Simulation summary

According to HSE06, stannite-type Cu2ZnSiTe4 (remark: without LO-TO splitting) has a highest phonon wavenumber at q = 0 (without LO–TO splitting) of 364 cm⁻¹.
According to PET-OMat-S (machine-learned potential), HfTiSi (P-62m) has an average volume per atom of 17.3 Å^3/atom.
According to r²SCAN, InGa3AsBi3 (Amm2) (+0.5% biaxial strain in the (001) plane) has an elastic strain energy of 0.302 meV/atom and a direction-averaged in-plane stress σip (positive for tension) of 0.301 GPa.
According to PET-OMat-S (machine-learned potential), Au2CdI4 (I-42m) (on the lattice of Ag2CdI4) (remark: without LO-TO splitting) has a highest phonon wavenumber at q = 0 (without LO–TO splitting) of 126 cm⁻¹.
According to PBEsol, Mo3S3SeTe2 (Cm) (remark: doubtful: it includes the strain energy of another functional's geometry) has a formation enthalpy of -0.67 eV per atom.
In experiments on unstrained TaP (non-centrosymmetric body-centred tetragonal (NbAs type), I41md), the highest zone-centre phonon is 410.9 cm⁻¹ (single crystal, 300 K, polarized micro-Raman). According to vdW-DF2, TaP (tantalum phosphide) (I4_1md) (+1.6% biaxial strain in the (001) plane) (remark: without LO-TO splitting) has a highest phonon wavenumber at q = 0 (without LO–TO splitting) of 377 cm⁻¹.
According to PET-OMat-S (machine-learned potential), FeSi2 (iron disilicide) (Fm-3m) (+3.6% biaxial strain in the (001) plane, other dimensions held) (remark: without LO-TO splitting) has a highest phonon wavenumber at q = 0 (without LO–TO splitting) of 279 cm⁻¹.
According to LDA, Ca2Pd (I4/mcm) has an average volume per atom of 25.2 Å^3/atom.